First-principles data

[RPBE] yttrium tantalum oxide YTaO4 in #14 (remark: doubtful: it includes the strain energy of another functional's geometry): formation enthalpy = -3.10 eV atom⁻¹ [experimental value: YTaO4 (M' monoclinic, P2/c): formation enthalpy -2067 kJ/mol (powder, 298 K, oxide melt solution calorimetry with literature oxide enthalpies)]
[GGA-PBEsol] ordered Ta0.5Nb0.5Ru3 in #123, +1.5% uniaxial strain along [100]: electronic DOS in a window of about ±0.2 eV centered on the Fermi energy = 1.143 states/eV per atom, uniaxial stress (tension positive) = 4.005 GPa
[HSE06+D4] indium gallium oxide InGaO3 in #8: calculated bandgap energy = 3.08 eV [experimental value: InGaO3 (β-Ga2O3 type, C2/m): band gap 3.3 eV (approximate)]
[GGA-PBE] yttrium titanium oxide Y3TiO6 in #8: formation enthalpy = -3.34 eV atom⁻¹
[GGA-PBEsol] ordered Cd0.25Mg0.75S0.75Te0.25 in #156, -1% biaxial strain in the (0001) plane: calculated minimum direct energy gap = 0.811 eV
[HSE06@PBE] strontium aluminum zirconium oxide SrAl2ZrO6 in #123, at 6 GPa: calculated bandgap energy = 3.66 eV
[DFT-LDA] MgAl2CGe in #156, +1.2% uniaxial strain along [0001]: electronic DOS in a window of about ±0.2 eV centered on the Fermi energy = 0.196 states/eV per atom, elastic strain energy = 0.915 meV per atom, uniaxial stress (tension positive) = 1.082 GPa
[PET-MAD-S 1.6 (machine-learned potential)] ordered Mo0.5W0.5O3 in #99, +3% uniaxial strain along [100]: V/N = 14.2 A^3/atom